We ran G0W0@PBE on K4Ge(P2S6)2 (C2/c) (on the r2SCAN+rVV10 structure) and found that its calculated direct gap Eg^dir is 3.78 eV. We ran MS2 on tetragonal Mn2B and found that its ΔEf is -0.38 eV per atom. When it is measured, the formation enthalpy is -91.6 kJ/mol, or -0.316 eV/atom (tetragonal, 298 K). We ran vdW-DF2 on mullite-type BiMn2O5 and found that its unit-cell edge length a is 7.747 Å, its unit cell dimension b is 8.753 Å and its cell parameter along the c axis is 5.878 Å. When BiMn2O5 (Pbam) is measured, a = 7.54, b = 8.534, c = 5.766 Å (diffraction, on the paper's own axes). We ran r2SCAN, at 300 K with vibrations on rutile SnO2 (P42/mnm) and found that its cell volume per atom is 12.2 Å3/atom. As measured, it has a volume of 11.92 Å³/atom (diffraction). When diaspore (AlO(OH)) (Pnma) is calculated with BEEF-vdW, the calculated direct gap Eg^dir is 5.51 eV. We ran HSEsol on the Ho-Au compound HoAu3 (Pmmn) and found that its unit-cell edge length a is 4.945 Å, its unit cell dimension b is 6.065 Å and its cell parameter along the c axis is 5.040 Å. Measurements on it find a = 4.966, b = 6.06, c = 5.086 Å (diffraction, on the paper's own axes). We ran PBE0 on K2FeGe3Se8 (P21) and found that its μ_spin(Fe) is 3.50 μ_B. We ran vdW-DF3-opt2 on the Ce-Ni-Al compound CeNi2Al3 (P6/mmm) and found that its unit-cell edge length a is 5.264 Å and its cell parameter along the c axis is 4.018 Å. In the lab, it shows a = 5.329, c = 4.052 Å (polycrystal, powder X-ray diffraction).